Computed values

calcium-ferrite-type CaCo₂O₄ / r2SCAN / largest spin moment on one atom 0.000 μB
LaLuTa₂O₈ (No. 3) / r2SCAN (remark: doubtful: it includes the strain energy of another functional's geometry) / formation energy -3.57 eV/atom
MgZn₂In₂O₆ (No. 160), biaxially strained by +2.4% in the (0001) plane, cell otherwise fixed / PBEsol / electron effective mass 0.17 m_e
Eu6Pd6Si17 (I-42m) / PBE+U / volume 20.1 Å³/atom
Ca₂TiMnO₆ (No. 123) / PET-OMat-S (machine-learned potential) (remark: not the ground state) / lowest optical phonon at the zone centre (negative if imaginary) -91.81 cm⁻¹
TaNbCN (No. 25) / PBE / lattice constant a 3.006 Å / lattice constant b 5.747 Å / lattice constant c 5.206 Å / density 11.07 g/cm³ / mean distance to the nearest neighbour 2.234 Å / shortest distance from N to its first shell of neighbours 2.217 Å
Cu₂GaAlTe₄ (No. 82), +2.4% axial strain in the [100] direction / PBE / lattice constant c 12.04 Å / density 5.361 g/cm³ / mean distance to the nearest neighbour 2.625 Å / shortest distance from Cu to its first shell of neighbours 2.606 Å / longest distance from Cu to its first shell of neighbours 2.609 Å / mean transverse strain -0.818 %
Cu₄BiAs₃S₄ (No. 6), (001)-plane biaxial strain: -1.6% / PBEsol (remark: doubtful: the average over energy may be far from the value at the Fermi level itself, and can even change the other way) / density of states within about 0.4 eV of the Fermi level 0.134 states/eV per atom
Rh₃Co₇ (No. 156), (0001)-plane biaxial strain: -2% / PBEsol / volume 11.2 Å³/atom
ZnCdSeTe (Pmm2), -2% uniaxial strain along [010] / PET-OMat-S (machine-learned potential) / energy relative to the unstrained cell 1.929 meV/atom / uniaxial stress, positive in tension -1.052 GPa
ZrTiCo₂Bi₂ (No. 115) / PBEsol / elastic constant C13 75.19 GPa / elastic constant C33 254.6 GPa / elastic constant C44 46.33 GPa / Poisson's ratio (Hill average) 0.300 / longitudinal speed of sound in a polycrystal 4.644 km/s / transverse speed of sound in a polycrystal 2.481 km/s
KInSe₂ (No. 122) / PBE / formation energy -0.89 eV/atom
Nb₄C₃Hf (No. 194) / PET-OMat-S (machine-learned potential) / bulk modulus 198 GPa
ordered Si₀.₂₅Ge₀.₇₅ (No. 156), (0001)-plane biaxial strain: +0.75% / LDA / lattice constant a 3.950 Å / lattice constant c 12.84 Å / density 4.708 g/cm³ / mean distance to the nearest neighbour 2.405 Å / shortest distance from Ge to its first shell of neighbours 2.373 Å / longest distance from Ge to its first shell of neighbours 2.446 Å
Co₃NiFe₄ (No. 229) / PBE / volume 11.5 Å³/atom
tetragonal Sr₂MgWO₆, ε = +1.6% along [001], all other strain components zero / HSE06@PBE / calculated smallest direct gap 4.870 eV [lab value: unstrained Sr2MgWO6 (I4/m): optical gap = 3.6 eV (at room temperature, from the onset of optical absorption)]
tetragonal BiOI (No. 129) / r2SCAN+rVV10 / electron effective mass 0.30 m_e
BiSbTe₃, two-dimensional (2D) nanosheet, -1.5% in-plane uniaxial strain perpendicular to the shortest lattice vector / PBEsol / transverse strain in the plane 0.411 %
CrFeAl₂Ge₂ (No. 115), biaxially strained by +3% in the (100) plane, cell otherwise fixed / PBEsol / mean distance to the nearest neighbour 2.538 Å / shortest distance from Al to its first shell of neighbours 2.587 Å / longest distance from Al to its first shell of neighbours 2.797 Å
ordered Nb₀.₅Ta₀.₅C (No. 166), with the lattice vectors of NbVC₂ / PBE / mean distance to the nearest neighbour 2.164 Å / mean distance from the Ta site to its 6 nearest neighbours 2.162 Å
ordered Sn₀.₅Si₀.₅C (No. 115) / LDA / hole mass (harmonic mean over directions) 0.386 m_e
ordered Hf₀.₇₅Ti₀.₂₅C (No. 123) / PET-MAD-S 1.6 (machine-learned potential) / lowest optical phonon at the zone centre (negative if imaginary) 102.0 cm⁻¹
ordered Mg₀.₅Cd₀.₅Te (No. 156) / LDA / calculated smallest direct gap 1.287 eV
Hf3Zr2N5 (R-3m), +2% uniaxial strain along [1-100] / r2SCAN / lattice constant c 39.23 Å / density 11.05 g/cm³ / mean distance to the nearest neighbour 2.249 Å / shortest distance from Zr to its first shell of neighbours 2.313 Å / longest distance from Zr to its first shell of neighbours 2.342 Å / mean transverse strain -0.548 %
rock-salt VC (Fm-3m) / GFN1-xTB (tight binding) / bulk modulus 213 GPa
YScAlN₃ (No. 44), under 4 GPa / PBE (remark: doubtful) / electron effective mass 0.29 m_e
CdIn₂SnO₆ (No. 187) / PBE / density 6.407 g/cm³ / mean distance to the nearest neighbour 2.101 Å / lattice constant a 3.603 Å / lattice constant c 12.84 Å / mean distance from the Sn site to its 5 nearest neighbours 2.050 Å
Mg₃Zn₃S₅Se (No. 156) / PET-OMat-S (machine-learned potential) / shear modulus (Hill average) 23.52 GPa / Young's modulus (Hill average) 62.22 GPa / elastic constant C11 93.22 GPa / elastic constant C12 45.24 GPa / elastic constant C13 36.24 GPa / elastic constant C33 104.4 GPa
InAl₂AsSb₂ (No. 8) / MACE-MPA-0 (machine-learned potential) / elastic Debye temperature 239.3 K
rock salt SnTe (No. 225) / SevenNet-l3i5 (machine-learned potential) / longitudinal speed of sound in a polycrystal 3.324 km/s / transverse speed of sound in a polycrystal 1.890 km/s / elastic Debye temperature 195.1 K [lab value: longitudinal speed of sound = 3250 m/s (ultrasonic pulse echo), transverse speed of sound = 1750 m/s (ultrasonic pulse echo), Debye temperature = 170.5 K (NaCl type, 4.5e+20 carriers per cm³, from elastic constants)]
Zr₂FeSe₂S₂ (No. 8), biaxially strained by +1% in the (001) plane, cell otherwise fixed / PBE / mean distance to the nearest neighbour 2.424 Å / shortest distance from Fe to its first shell of neighbours 2.238 Å / longest distance from Fe to its first shell of neighbours 2.501 Å
Sn₂CSi₅ (No. 35) / TPSS (remark: doubtful: it includes the strain energy of another functional's geometry) / formation energy 0.34 eV/atom